Formula & Space group & System & Theory & Remark & Result & experiment \\
\hline
monoclinic SnGe$_{3}$SSe$_{3}$ & Pm, No. 6 & bismuth on the selenium site (next to 2 Ge and 1 Sn), 1 in every 12 substituted & LDA & doubtful: it includes the strain energy of another functional's geometry & substitution energy 1.60 eV & - \\
HgZn2SeTe2 & P3m1 & (11-20) surface, 8.6 Å film & PBEsol & - & surface energy 0.19 J/m2 & - \\
orthorhombic Hf$_{2}$Ti$_{7}$(010) surface & Amm2, No. 38 & 6.8 Å thin film & PBE & - & density of states within about 0.2 eV of the Fermi level 1.911 states/eV per atom & - \\
rhombohedral Al$_{2}$NP & R3m, No. 160 & silicon on the aluminum site (4-fold site), x_Si = 7.14% & PBEsol & doubtful & lattice constant c 17.34 Å & - \\
monoclinic In$_{4}$SnGeSi$_{2}$O$_{14}$ & Cm, No. 8 & - & PBEsol & - & mean distance from Ge to its 4 nearest neighbours 1.774 Å; mean distance from Sn to its 4 nearest neighbours 1.952 Å & - \\
rutile manganese(II) fluoride & P4$_{2}$/mnm, No. 136 & neutral manganese vacancy, 24-atom simulation cell & revPBE & doubtful: the moment doesn't fit the electron count, so bands are partly filled on this k-mesh & net spin moment of the cell 3.905 μB; largest spin moment on one atom 4.430 μB & - \\
monoclinic Ag$_{3}$Cr$_{3}$SeS$_{2}$Te$_{3}$ & Cm, No. 8 & - & LDA & - & formation energy -0.13 eV/atom & - \\
monoclinic Ta$_{3}$Nb$_{2}$C$_{5}$ & C2/m, No. 12 & neutral carbon vacancy (site 2 of 3), 30-atom simulation cell & r2SCAN & - & density of states within about 0.4 eV of the Fermi level 0.323 states/eV per atom & - \\
cubic Fe$_{3}$Ni$_{20}$B$_{6}$ & Fm$\bar{3}$m, No. 225 & platinum on the nickel site (3-fold site), 1 in every 20 substituted & MACE-MPA-0 (machine-learned potential) & - & substitution energy 0.02 eV & - \\
Cr$_{2}$I$_{2}$ClBr$_{3}$ & - & 2D sheet & MS2 & doubtful & ionization energy 6.68 eV & - \\
Sb2SSeTe & R3m & sheet, 2 layers & PBE+D3 & doubtful & electron affinity 4.49 eV & - \\
orthorhombic ReAl$_{6}$ & Cmcm, No. 63 & zinc on the aluminum site (site 2 of 3), 1 in every 24 substituted & r2SCAN & - & density of states within about 0.4 eV of the Fermi level 0.240 states/eV per atom & - \\
L11 NiCu & R-3m & (11-20) surface, 7.5 Å film & revPBE & - & density of states within about 0.2 eV of the Fermi level 1.006 states/eV per atom; spin polarisation near the Fermi level -52.51 %; largest spin moment on one atom 0.512 μB & - \\
zinc blende ZnS & F$\bar{4}$3m, No. 216 & - & Stillinger-Weber (force field) & - & volume 19.7 Å³/atom & volume = 19.09 Å³/atom (diffraction) \\
hexagonal VMoS$_{2}$Se$_{2}$ & P$\bar{6}$m2, No. 187 & scandium on the molybdenum site, ε$_{biaxial}$ = +2.4%, strain plane (0001) in the ordered-cell basis, doping level 1/4 & PBE+D3(BJ) & - & density of states within about 0.4 eV of the Fermi level 0.476 states/eV per atom; spin polarisation near the Fermi level -6.59 %; net spin moment of the cell 3.88 μB; largest spin moment on one atom 0.864 μB & - \\
Zr6CN5 & Cmmm & O substituting for N (site 3 of 3), 10% O & r2SCAN & - & density of states within about 0.4 eV of the Fermi level 0.312 states/eV per atom & - \\
ruthenium diboride & - & thin (100)-oriented layer, around 7 angstroms thick, outermost ruthenium swapped out for iridium & LDA & - & work function 5.52 eV & - \\
bct indium & - & cadmium at a substitutional site, 1 in every 27 substituted & PBE & - & density of states within about 0.4 eV of the Fermi level 0.411 states/eV per atom & - \\
ferroelectric lithium tantalate(11$\bar{2}$0) surface & R3c, No. 161 & 7.7 Å thin film & PBE & - & ionization energy 6.89 eV & - \\
monoclinic ZrTaN$_{2}$(010) surface & C2/m, No. 12 & 7.6 Å thin film & PBEsol & - & surface energy 2.67 J/m2 & - \\
monoclinic Pb$_{3}$Ti$_{2}$SnO$_{9}$ & Pm, No. 6 & - & PBEsol & - & calculated widest gap near the Fermi level 1.954 eV; calculated gap between filled and empty levels 1.954 eV & - \\
trigonal Sn$_{3}$Ge$_{9}$Si$_{4}$ & P3m1, No. 156 & - & PBEsol & - & formation energy 0.08 eV/atom & - \\
B1 lithium chloride(001) surface & - & 15.4 Å thin film & PBE+D3 & - & electron affinity 0.55 eV & - \\
monoclinic GaAl$_{2}$InO$_{6}$ & Pm, No. 6 & - & PBE & doubtful: it includes the strain energy of another functional's geometry & energy of mixing from GaAl3O6 and GaIn3O6 in the Pm structure -28.10 meV/atom & - \\
tetragonal BaFe$_{2}$S$_{4}$(100) surface & I4/m, No. 87 & 7.3 Å thin film & r2SCAN & doubtful & work function 4.62 eV & - \\
LaScSi & I4/mmm & (100) surface, 8.7 Å film & PBE & - & work function 2.97 eV & - \\
rhombohedral Hf$_{2}$W$_{2}$C$_{3}$ & R$\bar{3}$m, No. 166 & neutral carbon antisite on the hafnium site, 28-atom host supercell, chemical potentials taken from the elemental phases & r2SCAN & doubtful: it includes the strain energy of another functional's geometry & formation energy 1.54 eV & - \\
trigonal CuZnS$_{2}$(11$\bar{2}$0) surface & P3m1, No. 156 & 7.5 Å thin film & PBE & - & work function 5.80 eV & - \\
monoclinic HfZrN$_{2}$(010) surface & C2/m, No. 12 & 8.1 Å thin film & PW91 & doubtful: it includes the strain energy of another functional's geometry & surface energy 2.82 J/m2 & - \\
monoclinic MgZn$_{4}$Se$_{3}$Te$_{2}$ & Cm, No. 8 & - & r2SCAN & - & formation energy -0.83 eV/atom & - \\
monoclinic CoPdGeSi(001) surface & P2$_{1}$, No. 4 & 14.1 Å thin film & PBE & - & work function 4.61 eV & - \\
alpha-zirconium monosilicide(100) surface & Pnma, No. 62 & 3.5 Å thin film & r2SCAN & - & surface energy 2.41 J/m2 & - \\